First-principles data

According to r²SCAN+D3(BJ)+SOC, a hafnium atom occupying a titanium lattice site (11-fold site) in Ti2As (space group P31m, No. 157) (1/18 substitution) (remark: doubtful: it includes the strain energy of another functional's geometry) has an energy of substitution of -0.02 eV. At the r²SCAN level, CuCdAlS3 (space group Cm, No. 8) shows a volume per atom of 20.5 A^3/atom. At the HSE level, an antimony atom occupying a cadmium lattice site (site 1 of 2) in ordered Cd0.75Zn0.25Te (space group I-42m, No. 121) (1/12 substitution) shows a computed largest energy gap near the Fermi level of 0.407 eV and a computed occupied-unoccupied gap of 0.000 eV. At the PET-MAD-S 1.6 (machine-learned potential) level, Y2Cu3Al2 (space group C2/m) shows an elastic Debye temperature θD of 324.0 K. At the GGA-PBEsol level, Sc3Pd2(110) (space group P4/mmm, No. 123) (film thickness 6.9 Å) shows an E_surf of 1.26 J/m^2. At the r²SCAN+D3(BJ)-ATM level, the (001) surface of Zr2O (space group P42/mnm) (9.8 Å film) shows a WF of 3.31 eV. At the r²SCAN level, a zirconium atom occupying a tungsten lattice site (site 3 of 3) in Ta6W5Al (space group C2/m, No. 12) (1/10 substitution) shows a DOS within ~0.4 eV of EF of 0.711 states/eV per atom. According to r²SCAN, a neutral ruthenium-site vacancy in Ru2PtAl3 (space group Cmmm, No. 65) (supercell of 24 atoms) has an average outward displacement of the defect's nearest neighbors of -0.019 Å and a maximum host-atom displacement of 0.042 Å. According to r²SCAN, Mn4Fe2PtNi3(110) (space group P4mm, No. 99) (film thickness 6.0 Å) has a net magnetic moment μ of 2.41 μB per atom. According to GGA-PBEsol, Nb2MoSi2 (space group P4/mbm, No. 127) has a volume per atom of 15.1 A^3/atom. At the PET-MAD-S 1.6 (machine-learned potential) level, HgPo (space group Fm-3m, No. 225) shows a volume per atom of 30.4 A^3/atom. In experiments on HgPo (Fm-3m), the volume is 30.52 Å³/atom (diffraction). At the OFR2 level, Pt2AuSn6(10-10) (space group P-31m, No. 162) (film thickness 17.3 Å) (remark: doubtful: it includes the strain energy of another functional's geometry) shows an E_surf of 0.95 J/m^2. According to r²SCAN, the (100) surface of Co3Pt3Ni2 (space group Immm) (7.3 Å film) has a net magnetic moment μ of 1.10 μB per atom. At the HSE level, the (100) surface of CaFeNiSi2 (space group I-4m2) (7.7 Å film) (remark: doubtful: it includes the strain energy of another functional's geometry) shows an E_surf of 0.94 J/m^2. At the HISS level, the (001) surface of BaCdS2 (space group Pnma) (13.8 Å film) (remark: doubtful: it includes the strain energy of another functional's geometry) shows an E_surf of 0.51 J/m^2. At the r²SCAN level, Pd2Ag7(0001) (space group P-31m, No. 162) (film thickness 13.9 Å) shows an average nearest-neighbor distance ⟨dNN⟩ of 2.834 Å, a z_max − z_min of the slab's atomic positions of 11.59 Å and a shortest interatomic distance of 2.831 Å. At the r²SCAN level, an aluminum atom occupying a zinc lattice site in Nb2CuZn3 (space group P63/mmc, No. 194) (1/18 substitution) shows an energy of substitution of -0.82 eV. At the r²SCAN level, HfTi2Al4(101) (space group I4/mmm, No. 139) (film thickness 16.6 Å) shows a WF of 4.48 eV. At the rVV10 level, TiMo2S5Se (space group Cm, No. 8) shows a computed band gap of 0.00 eV. At the HSE level, an aluminum atom occupying a tin lattice site in ordered Sn0.5Ge0.5N (space group Ima2, No. 46) (1/8 substitution) shows a computed largest energy gap near the Fermi level of 0.339 eV and a computed occupied-unoccupied gap of 0.000 eV. According to r²SCAN+D3(BJ), the (10-10) surface of CaAg2Ga (space group R-3m) (3.9 Å film) has an E_surf of 1.06 J/m^2. At the HSEsol level, Hf3Ru2Ir (space group P4/mmm) shows a DOS within ~0.4 eV of EF of 0.383 states/eV per atom. According to HSE, YbMgSn (space group P31m, No. 157) has a computed occupied-unoccupied gap of 0.153 eV. At the r²SCAN level, the (10-10) surface of Ba2SrAu6 (space group P6/mmm) (21.4 Å film) shows an E_surf of 0.72 J/m^2. According to r²SCAN, CoTeS2 (space group R-3m) has a DOS within ~0.4 eV of EF of 0.396 states/eV per atom. According to WC, a nanosheet of WSTe (space group Pm, No. 6) (1 ML) has a me* of 0.37 m₀. According to AM05, Ni2Au3CuSn6 (space group P-31m) (remark: doubtful: it includes the strain energy of another functional's geometry) has a heat of formation of -0.14 eV atom⁻¹. At the r²SCAN level, the (001) surface of In2SnO5 (space group Cmcm) (5.2 Å film) shows an ionization energy of 5.73 eV. At the GGA-PBEsol level, SrCuMnGe2(100) (space group I-4m2, No. 119) (film thickness 6.3 Å) shows a DOS within ~0.2 eV of EF of 0.606 states/eV per atom and a maximum atom-resolved spin moment of 3.317 μB. According to HSE12, YAuSi(10-10) (space group P-62m, No. 189) (film thickness 6.0 Å) has a WF of 3.08 eV. According to PBEsol+DMFT, an arsenic atom occupying a selenium lattice site (site 4 of 7) in Mo3VSe7Te (space group P3m1, No. 156) (1/21 substitution) has a largest lasting magnetic moment of any d shell in the paramagnetic regime of 0.577 μB and a largest instantaneous d-shell moment m_inst of 1.875 μB. At the GGA-PBEsol level, Mg3Zn3S5Se(010) (space group Cm, No. 8) (film thickness 11.8 Å) shows an ionization energy of 6.09 eV.